Crystal; Symmetry; System; measured; Theory; Remark; Result
L12 Ni₃Ge; -; In(Ge), 1-in-8 replacement; -; DFT (PBEsol); -; N(E) within ~0.4 eV of EF 0.782 states/eV per atom
LaOs₂Ga₂C (lanthanum osmium gallium carbide); P4/mmm; -; -; r2SCAN meta-GGA; -; N(E) within ~0.4 eV of EF 0.458 states/eV per atom
intermetallic TaMoRu₃Pt₃; P6̄m2; Fe(Ru), 1-in-9 replacement; -; DFT (PBEsol); -; "N(E) within ~0.4 eV of EF 0.658 states/eV per atom; degree of spin polarisation around EF -5.26 %; total spin magnetic moment of the cell 0.928 Bohr magnetons; maximum site-projected spin moment 1.359 Bohr magnetons"
Sc₂SbSe; Pnma; -; -; r²SCAN+rVV10; -; N(E) within ~0.4 eV of EF 0.489 states/eV per atom
Cu₃AsSe₄; P4̄3m; P(Se), 1-in-16 replacement; -; DFT (PBEsol); -; N(E) within ~0.4 eV of EF 0.474 states/eV per atom
In₅Ga₂Te₅Se₂; P1; -; -; HSE06 hybrid DFT; -; N(E) within ~0.4 eV of EF 0.361 states/eV per atom
WAlO₄ (tungsten aluminum oxide); Cmmm; La(W), 1-in-4 replacement; -; DFT (PBEsol); doubtful: the average over energy may be far from the value at the Fermi level itself, and can even change the other way; N(E) within ~0.4 eV of EF 0.119 states/eV per atom
Ca2Au9Sn; C2/m; -; -; DFT (PBEsol); -; N(E) within ~0.4 eV of EF 0.373 states/eV per atom
D022 NbAl3; I4/mmm; Be substituting for Al (site 1 of 2), 16.7% Be; -; HSE06 hybrid DFT; -; N(E) within ~0.4 eV of EF 0.251 states/eV per atom
Fe₅Si₃ (iron silicide); P6₃/mcm; Co(Si), 1-in-12 replacement; -; r2SCAN meta-GGA; doubtful: the cells may differ in a second way, such as a distortion that only some of them made, so their differences needn't come from the stated change; "N(E) within ~0.4 eV of EF 0.591 states/eV per atom; degree of spin polarisation around EF -53.88 %; maximum site-projected spin moment 2.874 Bohr magnetons"
intermetallic CaPdIn; P31m; Pt(Pd) (next to 3 Ca and 6 In), 1-in-9 replacement; -; optB88-vdW; -; N(E) within ~0.4 eV of EF 0.496 states/eV per atom
intermetallic Nb₄Ru₅Ir; P1̄; Ir(Nb)⁰ (12-fold site), 30-atom supercell; -; HSE06 hybrid DFT; -; N(E) within ~0.4 eV of EF 0.453 states/eV per atom
intermetallic Ru₇Rh₂Ni; P3m1; -; -; SG4; -; N(E) within ~0.4 eV of EF 1.027 states/eV per atom
MgPt5Ga; P4/mmm; -; -; AM05; -; N(E) within ~0.4 eV of EF 0.776 states/eV per atom
Sr3MgN; Pm-3m; O substituting for N, 1 in 8; -; MS-B86bl; -; N(E) within ~0.4 eV of EF 0.749 states/eV per atom
TaW₃S₇Se; Pm; Se(W)⁰ (next to 5 S and 1 Se), 24-atom supercell; -; optB88-vdW; -; N(E) within ~0.4 eV of EF 0.376 states/eV per atom
intermetallic Pt₅Ag₃; Cmmm; V(Pt)⁰ (site 3 of 3), 32-atom supercell; -; BEEF-vdW; -; N(E) within ~0.4 eV of EF 0.818 states/eV per atom
intermetallic HfPt₆Ag; P4/mmm; -; -; DFT (PBEsol); -; N(E) within ~0.4 eV of EF 0.787 states/eV per atom
Sc4GeSe3; I4/mmm; neutral Sc interstitial, 32-atom cell; -; DFT (PBEsol); -; N(E) within ~0.4 eV of EF 0.459 states/eV per atom
Ti2VSi2; P4/mbm; Ge substituting for Si, 1 in 12; -; LAK; -; N(E) within ~0.4 eV of EF 0.535 states/eV per atom
Y6Au4AlGa; I4/mmm; -; -; HSE12+SOC; -; "N(E) within ~0.4 eV of EF 0.386 states/eV per atom; enthalpy of mixing ΔH_mix from the P4/mmm end members Y₃Au₂Al and Y₃Au₂Ga 2.494 meV/atom"
intermetallic CuPd₁₅Ag₂₀; Cm; -; -; optB88-vdW; -; N(E) within ~0.4 eV of EF 0.399 states/eV per atom
Co2B; I4/mcm; -; ordered moment 0.81 μB (single crystal, for Co, magnetometry); DFT-LDA; -; "N(E) within ~0.4 eV of EF 1.120 states/eV per atom; degree of spin polarisation around EF -42.13 %; maximum site-projected spin moment 0.817 Bohr magnetons"
intermetallic Pd₂Au₇; P3̄1m; -; -; LDA (VWN); -; N(E) within ~0.4 eV of EF 0.378 states/eV per atom
Ca2YAl9; R-3m; neutral Ca-on-Al antisite (site 2 of 3), 48-atom cell; -; DFT (PBEsol); -; N(E) within ~0.4 eV of EF 0.431 states/eV per atom
ordered CaIn₀.₅Ga₀.₅N; P4mm; -; -; HSE06 hybrid DFT; -; N(E) within ~0.4 eV of EF 0.081 states/eV per atom
CaLaSe₂ (calcium lanthanum selenide); P4/mmm; -; -; rSCAN; -; N(E) within ~0.4 eV of EF 0.348 states/eV per atom
Li5Tl2; R-3m; neutral Li vacancy (site 1 of 3), 28-atom cell; -; DFT (PBEsol); -; N(E) within ~0.4 eV of EF 0.356 states/eV per atom
intermetallic ScRuNiZn; F4̄3m; Nb(Sc), 1-in-8 replacement; -; mBEEF; -; N(E) within ~0.4 eV of EF 0.539 states/eV per atom
intermetallic TiV₄W; F4̄3m; -; -; mBEEF; -; N(E) within ~0.4 eV of EF 1.357 states/eV per atom
Mn2FeGa; Fm-3m; neutral Ga vacancy, 32-atom cell; -; optB86b-vdW; -; "N(E) within ~0.4 eV of EF 1.109 states/eV per atom; degree of spin polarisation around EF 27.39 %; total spin magnetic moment of the cell 51.73 Bohr magnetons; maximum site-projected spin moment 2.479 Bohr magnetons"
intermetallic Sc₂AgAl₂; P4/mbm; Pt(Ag), 1-in-6 replacement; -; HSEsol; -; N(E) within ~0.4 eV of EF 0.507 states/eV per atom